TaW3Mo4 (Immm) | PET-MAD-S 1.6 (machine-learned potential) | energy of formation: -0.04 eV/atom
Si3CGe2 (P3m1) | PET-OMAD-S (machine-learned potential) | energy of formation: 0.29 eV/atom
ScInGa2Al3N7 (Cm) | r2SCAN meta-GGA | energy of formation: -1.14 eV/atom
FeZn2Al3Ga3 (P-62m) | DFT (PBEsol) | energy of formation: -0.06 eV/atom
wolframite-type MgMoO4 (P2/c) | r2SCAN+rVV10 | energy of formation: -2.53 eV/atom; vs experiment: MgMoO4 (C2/m): formation enthalpy = -1400 kJ/mol (298 K, Kubaschewski's thermochemical tables)
Zr6CN2 (P-31m) | r2SCAN+SOC (remark: doubtful: it includes the strain energy of another functional's geometry) | energy of formation: -1.15 eV/atom
NbV2C2 (R-3m) | HSE06 hybrid DFT (remark: doubtful: it includes the strain energy of another functional's geometry) | energy of formation: -0.65 eV/atom
Sc2ZrNiCu2AlGa2 (Amm2) | HSE06 hybrid DFT | energy of formation: -0.57 eV/atom
TiV3Pd8 (C2/m) | DFT (PBEsol) (remark: doubtful: it relaxed to a cell whose proportions differ from the given one's by over 8%) | energy of formation: -0.39 eV/atom
In10Sn4Bi (I4/m) | PET-MAD-S 1.6 (machine-learned potential) | energy of formation: 0.07 eV/atom
Y3CuAl3Si2 (P-62m) | MS-B86bl (remark: doubtful: it includes the strain energy of another functional's geometry) | energy of formation: -0.65 eV/atom
ordered FeCo2Si0.5Ge1.5 (Pmm2) | MACE-MPA-0 (machine-learned potential) | energy of formation: -0.21 eV/atom
IrCo10Ni3 (P3m1) | DFT-LDA (remark: doubtful: it includes the strain energy of another functional's geometry) | energy of formation: 0.06 eV/atom
ZrW2MoS8 (Pmm2) | r2SCAN+D3(BJ) | energy of formation: -1.08 eV/atom
SnGe5S6, sheet | WC (remark: doubtful: it includes the strain energy of another functional's geometry) | energy of formation: -0.25 eV/atom
Ta2NbV3Ge4 (Amm2) | DFT (PBEsol) | energy of formation: -0.33 eV/atom
Mn10FeOs (P1) | r2SCAN+rVV10 (remark: doubtful: it includes the strain energy of another functional's geometry) | energy of formation: 0.39 eV/atom
Ni2CuAl4 (Amm2) | r2SCAN meta-GGA | energy of formation: -0.43 eV/atom
MoCoNi2 (I4/mmm) | PET-OMat-S (machine-learned potential) | energy of formation: -0.05 eV/atom
CaYAgS3 (P2_1/m) | r2SCAN meta-GGA | energy of formation: -1.82 eV/atom
Y2LuAu5 (Amm2) | OFR2 | energy of formation: -0.84 eV/atom
Ni3Fe (P4/nmm) | HSE06 hybrid DFT (remark: doubtful: it includes the strain energy of another functional's geometry) | energy of formation: -0.04 eV/atom
TiIr8 (I4/mmm) | OFR2 (remark: doubtful: it includes the strain energy of another functional's geometry) | energy of formation: -0.28 eV/atom
MnFe6Pt2Ni (P4mm) | HSE06 hybrid DFT (remark: doubtful) | energy of formation: -0.21 eV/atom
Mo2RhNi (Pmmm) | DFT-LDA (remark: doubtful: it includes the strain energy of another functional's geometry) | energy of formation: -0.10 eV/atom
AgAl2In3Se8 (P-4) | WC | energy of formation: -0.59 eV/atom
ZrSnTe10 (Amm2) | DFT-LDA (remark: doubtful: it includes the strain energy of another functional's geometry) | energy of formation: -0.16 eV/atom
ordered Rb0.5K0.5Br0.5I0.5 (P4/mmm) | MACE-MPA-0 (machine-learned potential) | energy of formation: -1.75 eV/atom
Y2FeAl5Ga (I4mm) | DFT-LDA (remark: doubtful: it includes the strain energy of another functional's geometry) | energy of formation: -0.50 eV/atom
PdNb2Se5S (Cm) | PET-MAD-S 1.6 (machine-learned potential) (remark: doubtful: it includes the strain energy of another functional's geometry) | energy of formation: -0.84 eV/atom
Ca2LaY (P4mm) | r2SCAN meta-GGA | energy of formation: 0.05 eV/atom
Zr4TiIn3 (I4/mmm) | PET-OMAD-S (machine-learned potential) | energy of formation: -0.31 eV/atom